Crystal & Space group & System & Functional & Remark & Atomic volume [Å3/atom] & measured \\
\hline
Mo$_{2}$Ti$_{2}$CN & Imm2 & - & optB88-vdW & - & 12.6 & - \\
CoTa$_{2}$ & I4/mcm & (110)-plane biaxial strain: +1% & DFT (PBEsol) & - & 15.2 & unstrained CoTa2 (I4/mcm): volume = 15.49 Å³/atom (diffraction) \\
ordered Mg$_{0.5}$Hg$_{0.5}$Se$_{0.75}$Te$_{0.25}$ & R3m & (11$\bar{2}$0)-plane biaxial strain: -1% & DFT (PBEsol) & - & 28.8 & - \\
Al$_{2}$PtNi & P4/mmm & uniaxially strained by +1.6% along [001] & SevenNet-l3i5 (machine-learned potential) & doubtful: it relaxed to a cell whose proportions differ from the given one's by over 8% & 13.5 & - \\